r2SCAN meta-GGA gives the Ta-W compound TaW7 in No. 123 a temperature coefficient of resistivity at 300 K of 0.37 % per K, a specific electrical resistance at 77 K of 0.71 μΩ·cm, a lowest 8 nm nanowire resistivity among the three axes at 300 K of 20 μΩ·cm, a current-weighted MFP at 300 K of 25 nm, a Drude relaxation time at 300 K of 23 fs and an electronic heat conductivity λe at 300 K by the Wiedemann–Franz–Lorenz law of 140 W/m·K.

r2SCAN+SOC predicts that electrons in the conduction band of olivine-type CaYGaO4 has a Seebeck coefficient (1e+18 cm⁻³ doping, 300 K) of -392 uV/K, a Seebeck coefficient (1e+19 cm⁻³ doping, 300 K) of -202 uV/K and a Seebeck coefficient (1e+20 cm⁻³ doping, 300 K) of -63 uV/K.

HSE06 hybrid DFT gives shortite Na2Ca2(CO3)3 an optical permittivity ε_opt of 2.40, a refractive index (RI) of 1.55, a birefringence of 0.038, a sub-gap reflectivity R of 0.046 and an αe of 14.6 Å³ per formula unit. Measurements on Na2Ca2(CO3)3 (Amm2) find a refractive index of 1.555 (shortite, at 589 nm, single listed index).

r2SCAN+SOC gives hole-type charge carriers in V-Fe-Ru-Al compound VFeRuAl in No. 216 (remark: The undoped crystal's own electrons and holes change the coefficient by 10 μV/K or more up to 10²⁰ per cm³ at 300 K, up to 10²¹ at 600 K and up to 10²¹ at 900 K, and the second set's often at heavier doping and lower temperature too. Those values, of which some even have their sign reversed, hang on the overlap, and on giving electrons and holes the same relaxation time. HSE06 gives these bands a gap of 0.71 eV) a Seebeck coefficient (1e+18 cm⁻³ doping, 900 K) of -6 uV/K, a Seebeck coefficient (1e+19 cm⁻³ doping, 900 K) of -5 uV/K, a Seebeck coefficient (1e+20 cm⁻³ doping, 900 K) of 7 uV/K and a Seebeck coefficient (1e+21 cm⁻³ doping, 900 K) of 88 uV/K.

r2SCAN+SOC gives hole-type charge carriers in potassium hexahydroxyplumbate (K2Pb(OH)6) in No. 148 a Seebeck coefficient (1e+18 cm⁻³ doping, 600 K) of 835 uV/K, a Seebeck coefficient (1e+19 cm⁻³ doping, 600 K) of 637 uV/K, a Seebeck coefficient (1e+20 cm⁻³ doping, 600 K) of 439 uV/K and a Seebeck coefficient (1e+21 cm⁻³ doping, 600 K) of 240 uV/K.

r2SCAN meta-GGA gives C15 ZrFe2 in Fd-3m a pressure coefficient dω/dp of the highest optical phonon of 4.8 cm-1/GPa, a mode gamma of the highest-energy phonon of 1.95, a lowest mode Grüneisen parameter γi, excluding modes below 50 cm-1 of 0.69 and a bulk modulus (K) of 134 GPa. As measured, ZrFe2 (Fd-3m) has a bulk modulus of 129 GPa (polycrystal, sound velocities).

r2SCAN+rVV10 predicts that Ba4GeP4 in No. 218 (at 300 K) has an upper cut-off frequency enclosing 50% of the integrated spectral thermal conductivity κ(ω) for 100 nm grains of 33 cm^-1 and an upper cut-off frequency enclosing 90% of the integrated spectral thermal conductivity κ(ω) for 100 nm grains of 57 cm^-1.

r2SCAN+rVV10 gives SrThP2S8 in No. 135 a F_vib(50 K) of 46 meV/atom, a F_vib(100 K) of 42 meV/atom, a F_vib(200 K) of 26 meV/atom, a F_vib(298 K) of 1 meV/atom, a F_vib(600 K) of -117 meV/atom and a F_vib(1000 K) of -330 meV/atom.

r2SCAN+rVV10 gives bismuth indium sulfide (Bi2In4S9) in No. 11 a first moment of the normalized bismuth partial phonon density of states of 75 cm^-1, a first moment of the normalized indium partial phonon density of states of 116 cm^-1 and a first moment of the normalized sulfur partial phonon density of states of 233 cm^-1.

r2SCAN meta-GGA gives calcium magnesium hydride (Ca4Mg3H14) in No. 189 an ordinary index of refraction no (E ⊥ c) of 2.026 and an index of refraction for c-polarized light of 1.963.

r2SCAN meta-GGA predicts that Ag2Cr2RhS6 in C2/m has an average phonon frequency of 222 cm^-1, a Debye temperature from the mean phonon frequency of 425 K, a largest phonon band gap of 7 cm^-1, a zero-point energy of 41.2 meV/atom and a mass-specific isochoric heat capacity at 298 K of 0.398 J/(g K).

r2SCAN meta-GGA predicts that barium germanide (Ba2Ge) in No. 62 (at 300 K) has an upper cut-off frequency enclosing 50% of the integrated spectral thermal conductivity κ(ω) for 100 nm grains of 32 cm^-1 and an upper cut-off frequency enclosing 90% of the integrated spectral thermal conductivity κ(ω) for 100 nm grains of 88 cm^-1.